Task: estimate the HISS result for NiMoTi2 in #65.
Answer: V/N 14.5 A^3/atom

Task: estimate the CHGNet 0.3.0 (machine-learned potential) result for ZnO in #216 (-2.4% uniaxial strain along [110], other dimensions held) (remark: without LO-TO splitting).
Answer: highest-frequency Γ mode without LO–TO splitting 359 cm-1
In the lab, unstrained ZnO (P63mc) shows a highest zone-centre phonon of 551.7 cm⁻¹ (single crystal, 10 K, inelastic neutron scattering).

Q: What does GGA-PBEsol give for Zr2CO in R-3m (on the lattice of Zr2CN)?
A: The mean distance to the closest neighbouring atom is 2.284 angstrom and the mean O-site bond distance (CN = 6) is 2.361 angstrom.

Q: What does AM05+U give for CuCrO2 in Cmcm (at 1.5 GPa)?
A: The largest single-site spin moment (m_max) is 2.939 Bohr magnetons.
In the lab, CuCrO2 (R-3m) shows an ordered moment of 2.8 μB (for Cr, give or take 0.2, the largest moment of an elliptical helix, at 5 K, by neutron diffraction, on a single crystal).